Q: What does hybrid DFT (HSE06) give for HgZn3S4 [P3m1] (+2% biaxial strain in the (0001) plane, other dimensions held)?
A: The calculated smallest direct gap is 1.839 eV and the hole mass (harmonic mean over directions) is 0.509 m_e.

Q: What does hybrid DFT (HSE06) give for orthorhombic In₄B₃P₇ [Imm2, #44] (under 6 GPa pressure)?
A: The calculated smallest direct gap is 1.077 eV.

Q: What does hybrid DFT (HSE06) give for triclinic CaGe₂O₅ [P-1, #2] (-2.25% equibiaxial strain in (001))?
A: The calculated smallest direct gap is 4.917 eV, the energy relative to the unstrained cell is 10.75 meV/atom and the mean in-plane stress, positive in tension is -6.539 GPa.

Task: estimate the hybrid DFT (HSE06) result for cubic CaSiO₃ perovskite.
Answer: calculated smallest direct gap 6.913 eV and hole mass (harmonic mean over directions) 0.856 m_e

Task: estimate the DD-RSH-CAM result for monoclinic Y₃Al₃In₂N₈ [P2/m, #10] (keeping the Y₃Sc₃In₂N₈ lattice).
Answer: calculated smallest direct gap 2.588 eV

Task: estimate the hybrid DFT (HSE06) result for tetragonal Ag₄WO₅ [I4/m, #87] (-1% equibiaxial strain in (001)).
Answer: calculated smallest direct gap 0.726 eV

Task: estimate the hybrid DFT (HSE06) result for wurtzite-stannite Cu₂CdGeS₄ [Pmn2₁, #31] (uniaxial strain ∥ [001]: +1.6%, transverse dimensions constant).
Answer: calculated smallest direct gap 1.719 eV, energy relative to the unstrained cell 1.774 meV/atom and uniaxial stress, positive in tension 2.109 GPa
Experiment gives unstrained Cu2CdGeS4 (orthorhombic, Pmn21) a band gap of 2.05 eV.

Q: What does hybrid DFT (HSE06) give for tetragonal Ga₂CS [I-42d, #122]?
A: The calculated smallest direct gap is 2.545 eV and the hole mass (harmonic mean over directions) is 0.348 m_e.

Task: estimate the TASK result for rhombohedral Ba₂CuO₂F [R-3m, #166].
Answer: calculated smallest direct gap 3.304 eV

Q: What does DFT (PBEsol) give for monoclinic Ca₃N₂ [C2/m, #12]?
A: The calculated smallest direct gap is 1.556 eV.
Measurements on Ca3N2 (α, anti-bixbyite, Ia-3) find a band gap of 1.55 eV.

Q: What does HSE12s give for orthorhombic CN [Pnnm, #58] (under 4 GPa pressure)?
A: The calculated smallest direct gap is 6.466 eV and the hole mass (harmonic mean over directions) is 0.601 m_e.

Task: estimate the CAM-B3LYP result for monoclinic C₆H₅NO₃ [P2₁/m, #11] (under 1 GPa pressure).
Answer: calculated smallest direct gap 6.953 eV

Q: What does DFT-LDA give for triclinic C₃₂H₃₀O₈S₂ [P-1, #2] (under 0.5 GPa pressure)?
A: The calculated smallest direct gap is 0.697 eV.

Task: estimate the DD-r2SCANH result for K4Au2PBi [Amm2].
Answer: calculated smallest direct gap 1.868 eV

Q: What does GW (G0W0@r2SCAN) give for Pb2Cd2SSe3 [Cm]?
A: The calculated smallest direct gap is 1.379 eV.

Q: What does hybrid DFT (HSE06) give for rhombohedral In₂ZrCl₆ [R-3, #148]?
A: The calculated smallest direct gap is 3.682 eV.

Q: What does r2SCAN+D3(BJ) give for tetragonal SiH₈ [I-4m2, #119]?
A: The calculated smallest direct gap is 7.827 eV.

Task: estimate the GW (G0W0@HSE06) result for cotunnite (PbCl2) [Pnma] (+0.75% shear strain between [010] and [100]).
Answer: calculated smallest direct gap 5.814 eV
As measured, PbCl2 (Pnma) has a band gap of 4.86 eV (probably a direct gap, at an unstated temperature, from optical spectra, on microcrystals embedded in NaCl).

Q: What does hybrid DFT (HSE06) give for monoclinic YWN₃ [C2/c, #15] (under 2.5 GPa pressure)?
A: The calculated smallest direct gap is 3.655 eV.

Q: What does DFT (PBEsol) give for monoclinic Pb₂SiS₄ [P2₁/m, #11]?
A: The calculated smallest direct gap is 1.680 eV.

Q: What does BEEF-vdW give for rhombohedral GeSb₂Te₄ [R3m, #160] (applied [1-100]–[0001] shear of +0.75%)?
A: The calculated smallest direct gap is 0.341 eV.

Task: estimate the HSE06@PBE result for hexagonal Ba₂TlPCl₂ [P-6m2, #187] (+4.5% equibiaxial strain in (0001)).
Answer: calculated smallest direct gap 1.000 eV

Q: What does hybrid DFT (HSE06) give for monoclinic Sr₂CdO₂I₂ [C2/m, #12]?
A: The calculated smallest direct gap is 4.378 eV.

Task: estimate the hybrid DFT (HSE06) result for monoclinic La₃AsOS₂ [C2/m, #12].
Answer: calculated smallest direct gap 0.900 eV